First-principles data

Pt$_{2}$NiPdGe$_{2}$ (P-4m2, no. 115) | HSE | DOS within ~0.2 eV of E$_{F}$ 0.098 states/eV per atom
RhCo$_{6}$Pt (P4/mmm, no. 123), -4.5% equibiaxial strain in (100) | GGA-PBEsol | DOS within ~0.2 eV of E$_{F}$ 1.209 states/eV per atom | spin polarization near the Fermi level -46.18 % | highest spin magnetic moment among all atomic sites 1.733 μ_B | half-trace of the in-plane stress tensor (compression negative) -17.86 GPa
Sr$_{2}$ZrTaO$_{6}$ (Fm-3m, no. 225) | AM05 | calculated energy band gap 0.00 eV
SrCrFeP$_{2}$ (I-4m2, no. 119) | GGA-PBEsol | compression modulus 87 GPa
Cd$_{2}$TaN$_{3}$ (C2/m, no. 12), uniaxial strain ε = +1.6% along [100] | r²SCAN | calculated energy band gap 1.53 eV
CoZn (Pmmn) | r²SCAN | calculated energy band gap 0.00 eV
TiAgCuAl (F-43m, no. 216), in the unit cell of ScAgCuAl | r²SCAN | second-order elastic constant C$_{44}$ 61.55 GPa | Voigt-Reuss-Hill Poisson ratio ν$_{VRH}$ 0.352
cubic Na$_{3}$SbSe$_{4}$ | DFT-LDA | atomic volume 24.3 Å3/atom; vs observed: volume = 26.38 Å³/atom (diffraction)
Ga4BP5 (I-4m2) | MACE-MPA-0 (machine-learned potential) (remark: without LO-TO splitting) | highest Γ-point phonon frequency 502 cm^-1
Mg2Ni3Si (R-3m) | r²SCAN | formation enthalpy -0.45 eV/atom
Zr$_{4}$WC$_{4}$ (I4/m, no. 87) | PET-OMat-S (machine-learned potential) | atomic volume 13.6 Å3/atom
Cu$_{2}$SiSe$_{3}$ (Cc, no. 9), +2.25% equibiaxial strain in (010) | HSE | calculated minimum direct band gap 1.286 eV
MnCo$_{3}$Ni$_{12}$ (P4/mmm, no. 123) | MEAM (force field) | compression modulus 191 GPa
C8H7AsO2 (P21) | DFT-LDA | calculated energy band gap 2.28 eV
Sc$_{5}$Ag$_{4}$In (P4/mmm, no. 123) | MACE-MPA-0 (machine-learned potential) | formation enthalpy -0.32 eV/atom
VCo$_{3}$ (P6$_{3}$/mmc, no. 194), -3% equibiaxial strain in (10-10) | GGA-PBEsol | atomic volume 10.0 Å3/atom; vs observed: unstrained VCo3 (P6/mmm): volume = 11.21 Å³/atom (diffraction)
Au$_{2}$GeSe$_{3}$ (Cc, no. 9) | GGA-PBEsol | formation enthalpy -0.07 eV/atom
W$_{2}$B (I4/mcm, no. 140), [001]–[100] shear strain: +3.6% | GGA-PBEsol | DOS within ~0.2 eV of E$_{F}$ 0.561 states/eV per atom | energy relative to the unstrained structure 7.978 meV atom⁻¹ | shear stress 5.870 GPa
Hg$_{2}$GeSiP$_{4}$ (I-4, no. 82) | PET-OMAD-S+D3(BJ) (machine-learned potential) | formation enthalpy -0.02 eV/atom
MgMnRu$_{4}$Ga$_{2}$ (P4/mmm, no. 123), under 7.5 GPa | r2SCAN+rVV10 | DOS within ~0.2 eV of E$_{F}$ 0.689 states/eV per atom | spin polarization near the Fermi level 24.88 % | highest spin magnetic moment among all atomic sites 2.987 μ_B
Sn$_{5}$Pb$_{4}$Si$_{3}$ (P3m1, no. 156), +3% equibiaxial strain in (11-20) | GGA-PBEsol | DOS within ~0.4 eV of E$_{F}$ 0.300 states/eV per atom | energy relative to the unstrained structure 14.12 meV atom⁻¹ | half-trace of the in-plane stress tensor (compression negative) 2.216 GPa
Hf$_{5}$Co (Cmmm, no. 65) | MACE-MPA-0 (machine-learned potential) | atomic volume 19.9 Å3/atom
Y$_{3}$ScO$_{6}$ (R3, no. 146) | r²SCAN | calculated energy band gap 5.15 eV
Ga$_{3}$AlP$_{2}$As$_{2}$ (Fmm2, no. 42), +0.5% equibiaxial strain in (100) | PBEsol+D3 | atomic volume 21.6 Å3/atom
Ga$_{5}$N$_{3}$Se$_{3}$ (Pmm2, no. 25) | r²SCAN | DOS within ~0.4 eV of E$_{F}$ 0.058 states/eV per atom
C$_{6}$H$_{13}$ClN$_{2}$ (Cmc2$_{1}$, no. 36), under 2 GPa | MACE-MPA-0+D3(BJ) (machine-learned potential) (remark: doubtful: it relaxed to a cell whose proportions differ from the given one's by over 8%) | atomic volume 8.5 Å3/atom; vs observed: C6H13ClN2 (Cmc21) at ambient pressure: volume = 8.37 Å³/atom (120 K, diffraction)
C26H8F4N4S2 (P21/c) | HSE06+D3 | calculated minimum direct band gap 0.758 eV | hole eff. mass (directional harmonic avg.) 3.398 m0
BeHgCuS3 (Imm2) | rSCAN | DOS within ~0.2 eV of E$_{F}$ 0.374 states/eV per atom
Cs$_{2}$FeF$_{6}$ (P-3m1, no. 164), ferromagnetic (10-11) planes stacked antiferromagnetically | GGA-PBEsol | atomic volume 17.9 Å3/atom
Na$_{2}$CuSnCl$_{6}$ (R3, no. 146) | GGA-PBEsol | lowest zone-centre optic mode frequency (negative when imaginary) 74.05 cm^-1
Sc$_{2}$TaNbO$_{8}$ (P2, no. 3) | SCAN (remark: doubtful: it includes the strain energy of another functional's geometry) | formation enthalpy -3.48 eV/atom
Cd$_{5}$Zn$_{2}$Se$_{2}$Te$_{5}$ (R3m, no. 160) | Stillinger-Weber (force field) | lowest zone-centre optic mode frequency (negative when imaginary) 23.77 cm^-1